{"formula": "wurtzite SiC", "case": "under 4 GPa", "xc": "PBE", "atomic volume [Å³ per atom]": 10, "experimental value": "SiC (P63mc) at ambient pressure: volume 10.34 Å³/atom (diffraction)"}
{"formula": "L12 LaPd3", "sg": "Pm-3m", "xc": "PBEsol", "atomic volume [Å³ per atom]": 18, "experimental value": "volume 18.85 Å³/atom (diffraction)"}